Calculated properties

At the vdW-DF-cx level, rhombohedral chromic sulfate in R-3 shows an energy of formation of -1.54 eV/atom. Experimentally, it has a formation enthalpy of -695.7 kcal/mol (298 K).
According to r²SCAN+D4, Li2B4O7 in I41cd has a static permittivity of 6.7. Experiment gives it a static permittivity of 9.5 (single crystal, (110)-cut <001>-propagation SAW substrate).
According to HSE06 hybrid DFT, perovskite cesium calcium chloride has a lattice constant a of 5.442 Å. Experimentally, CsCaCl3 (Pm-3m) has a = 5.399 Å (cubic perovskite, 260 K, neutron powder diffraction).
According to PBE+D3, TlPbI3 in Cmcm (remark: D3 may have made this false) has an energy of formation of -0.64 eV/atom.
At the evGW0 level, CsB3O5 in P212121 (on the r2SCAN structure) shows a calculated least direct gap of 9.24 eV. Experiment gives it an optical gap of 7.42 eV (absorption edge).
At the optB88-vdW level, orthorhombic thallium selenate in Pnma shows an isotropic shear modulus of 7.57 GPa, an isotropic Young's modulus of 20.9 GPa, an isotropic Poisson's ratio of 0.381, an elastic constant C11 of 49.6 GPa, an elastic constant C12 of 24.3 GPa and an elastic constant C13 of 18.7 GPa.
According to B3LYP, sillenite-type Bi12GeO20 has a calculated least direct gap of 4.41 eV.
According to HSEsol, spinel manganese ferrite has a spin moment of Mn of 3.90 μB and a spin moment of Fe of 4.00 μB. Measurements on MnFe2O4 (Fd-3m) find an ordered moment of 4.6 μB (spinel, for Mn, 4.2 K, tetrahedral A-site average, about 81% Mn, rest Fe, neutron diffraction) and an ordered moment of 4.6 μB (spinel, powder, for Fe, 4.2 K, mean over octahedral B site, mostly Fe, some Mn, neutron diffraction).
According to DD-RSH-CAM with spin-orbit coupling, sillenite TiBi12O20 (r2SCAN-optimized structure) has a calculated band gap of 3.86 eV. Experiment gives it a band gap of 3.1 eV (sillenite, single crystal).
According to r2SCAN meta-GGA, orthorhombic bismuth oxyiodate in Pca2_1 has a lattice constant a of 5.662 Å, a lattice constant b of 11.128 Å and a lattice constant c of 5.741 Å. Measurements on it find a = 5.658, b = 11.039, c = 5.748 Å (296 K, diffraction, on the paper's own axes).
According to rVV10, cubic lanthanum hexaboride in Pm-3m has a volume of 10.3 Å³/atom. Experimentally, it has a volume of 10.26 Å³/atom (diffraction).
At the PBE+U level, spinel tricobalt tetrasulfide (remark: in its own antiferromagnetic order) shows a net moment of 0.00 μB/atom.
According to HSE06 hybrid DFT, Rh in Fm-3m has an elastic constant C33 of 475 GPa, an elastic constant C44 of 206 GPa and an elastic constant C66 of 206 GPa. Measurements on Rh (Fm-3m) find a C44 of 184.1 GPa (single crystal, 300 K).
According to r²SCAN+rVV10, CsCl-type cesium iodide (remark: without LO-TO splitting) has a top optical phonon of 66 cm-1. When it is measured, the highest zone-centre phonon is 63.7 cm⁻¹ (give or take 1.7).
At the an optimally tuned hybrid with spin-orbit coupling level, orthorhombic barium zinc oxysulfide in Cmcm (r2SCAN-optimized structure) shows a calculated band gap of 4.13 eV. When BaZnOS (Cmcm) is measured, the band gap is 3.9 eV (powder, diffuse reflectance).
At the r²SCAN+rVV10 level, CsCl-type CsBr in Pm-3m shows a highest phonon at Γ with LO-TO splitting of 116 cm⁻¹ and a LO phonon at Γ of 116 cm⁻¹. In the lab, it shows a zone-centre LO phonon of 113 cm⁻¹ (CsCl type).
According to DFT-LDA, niobium iron antimonide half-Heusler has a bulk modulus of 194 GPa.
According to G0W0@r²SCAN, hexagonal Hg3AsS4Br in P6_3mc (r2SCAN-optimized structure) has a calculated band gap of 2.65 eV. Measurements on it find an optical gap of 2.43 eV (taken as an indirect gap, at room temperature, from a Tauc plot of absorption, on a single crystal).
According to PBEsol-1/2, BaIn2O4 in P21/c (on the r2SCAN structure) has a calculated band gap of 3.08 eV. When BaIn2O4 (P21/c) is measured, the band gap is 2.8 eV (monoclinic, powder, diffuse reflectance).
At the HSEsol level, rock salt lithium hydride shows a bulk modulus of 38 GPa. In the lab, LiH (Fm-3m) shows a bulk modulus of 32.5 GPa (polycrystal, 298 K, 7Li isotope, adiabatic, ultrasound).
According to GGA-PBE, B2 CuSc in Pm-3m has a lattice constant a of 3.259 Å. In experiments on it, a = 3.256 Å (CsCl type, 298 K).
According to DFT-LDA, triclinic silver dimolybdate has an energy of formation of -1.67 eV/atom.
At the PBE0 level, inverse spinel magnesium indium sulfide in Imma shows an energy of formation of -0.97 eV/atom.
At the vdW-DF3-opt2 level, argyrodite-type Ag7AsS6 shows a calculated band gap of 0.38 eV.
At the r²SCAN+rVV10 level, spinel cadmium chromium selenide shows an elastic constant C33 of 99.3 GPa, an elastic constant C44 of 37.4 GPa and an elastic constant C66 of 37.4 GPa.
According to PBE+D3, rock-salt AgBr in Fm-3m has an elastic constant C33 of 73.2 GPa, an elastic constant C44 of 6.4 GPa and an elastic constant C66 of 6.4 GPa. In experiments on it, the C44 is 7.2 GPa (300 K).
At the RPBE level, α-pentatantalum trisilicide shows a volume of 16.3 Å³/atom. As measured, Ta5Si3 (I4/mcm) has a volume of 15.44 Å³/atom (diffraction).
According to r2SCAN meta-GGA, CdI2-type iron(II) iodide has a lattice constant a of 4.069 Å and a lattice constant c of 7.056 Å. In experiments on it, a = 4.05, c = 6.752 Å (trigonal layered CdI2-type, 300 K, powder X-ray diffraction).
At the vdW-DF3-opt2 level, trigonal manganese iodide in P-3m1 shows an energy of formation of -0.40 eV/atom. Experimentally, it has a formation enthalpy of -59.3 kcal/mol (298 K).
According to rVV10, γ′-Fe4N in Pm-3m has a net moment of 1.96 μB/atom. Experiment gives it a saturation moment per atom of 1.772 μB (powder, magnetization).
According to HSE06+D3, La3Te4 in I-43d has a calculated band gap of 0.00 eV.
According to MS2, L12 Pd3La has a lattice constant a of 4.160 Å. Experiment gives Pd3La (Pm-3m) a = 4.234 Å (diffraction).